Computed values

compound & symmetry & case & theory & remark & electron effective mass [mₑ] & experiment \\
\hline
Pb2SSe & P4/nmm & +1.5% biaxial strain in the (001) plane & WC & - & 0.13 & - \\
ordered As$_2$S$_{1.5}$Te$_{1.5}$ & R3m, No. 160 & - & r2SCAN+rVV10 & - & 0.23 & - \\
YSb$_5$O$_{12}$ & R$\bar{3}$m, No. 166 & - & DFT (PBE) & - & 1.24 & - \\
zirconium lead germanide ZrPb$_4$Ge$_5$ & I$\bar{4}$, No. 82 & - & DFT (r2SCAN) & - & 0.41 & - \\
InGaSTe & Pmn2$_1$, No. 31 & uniaxial [100] strain of +3% & revPBE+D3(BJ) & - & 0.24 & - \\
MgZn$_3$S$_2$Te$_2$ & P3m1, No. 156 & - & PBE+D3(BJ) & - & 0.14 & - \\
cubic perovskite SrTiO$_3$ & - & - & DFT (r2SCAN) & - & 0.59 & electron mass = 1.5 mₑ (a cyclotron mass, at a low temperature, by quantum oscillations, on electron-doped single crystals) \\
Sn$_2$Ge$_3$SiN$_8$ & C2, No. 5 & ε$_{biax}$ = +3.6% in the (001) plane, all other strains zero & DFT (PBE) & - & 0.11 & - \\
ordered ZnS$_{0.5}$Se$_{0.5}$ & P$\bar{4}$m2, No. 115 & +1.5% (001) biaxial strain & DFT (PBE) & - & 0.12 & - \\
yttrium niobium oxide YNbO$_4$ & P2$_1$, No. 4 & - & DFT (PBE) & - & 1.51 & - \\
copper aluminum chloride CuAlCl$_4$ & P2/m, No. 10 & - & DFT (LDA) & - & 0.43 & - \\
BaCaSn2O6 & Amm2 & on the lattice of BaCaTi2O6 & DFT (r2SCAN) & - & 0.27 & - \\
GeSi$_2$N$_4$ & Pm, No. 6 & ε$_{biax}$ = +3% in the (001) plane, all other strains zero & DFT (PBEsol) & - & 0.37 & - \\
lithium zirconium oxide Li$_8$ZrO$_6$ & R$\bar{3}$, No. 148 & - & DFT (PBE) & doubtful & 1.82 & - \\
hexagonal La$_2$O$_3$ & P$\bar{3}$m1, No. 164 & - & DFT (PBEsol) & doubtful & 1.28 & - \\
ordered In$_{1.5}$Ga$_{0.5}$S$_3$ & R3, No. 146 & -1.5% (0001) biaxial strain & revTPSS & - & 0.09 & - \\
copper gallium aluminum sulfide Cu$_2$GaAlS$_4$ & I$\bar{4}$, No. 82 & ε$_{biax}$ = +2.25% in the (001) plane, all other strains zero & DFT (PBE) & - & 0.16 & - \\
MgGeZn$_2$O$_4$ & Pm, No. 6 & - & DFT (PBEsol) & doubtful & 0.51 & - \\
magnesium zinc tin oxide MgZnSn$_2$O$_6$ & R3, No. 146 & - & DFT (PBEsol) & - & 0.24 & - \\
SiO$_2$ & I4/mmm, No. 139 & at a pressure of 6 GPa & DFT (PBE) & - & 0.62 & SiO2 (amorphous): electron mass = 0.5 m_e (film, tunnelling effective mass, thermally grown thin oxide, Fowler-Nordheim tunnelling) \\
Pb4Zr2Sb2O13 & Imm2 & at 3 GPa & DFT (PBE) & - & 0.36 & - \\
pyrite-type SnO2 & Pa-3 & at 2 GPa & DFT (PBE) & - & 0.13 & SnO2 (rutile, P42/mnm) at ambient pressure: electron mass = 0.24 m_e \\
SnZnS2 & P-6m2 & at 1 GPa & rev-vdW-DF2 & doubtful: the gap is so narrow that the bands may be inverted & 0.50 & - \\
lead aluminum sulfide PbAl$_2$S$_4$ & Cccm, No. 66 & -2% (001) biaxial strain & DFT (PBEsol) & - & 0.47 & - \\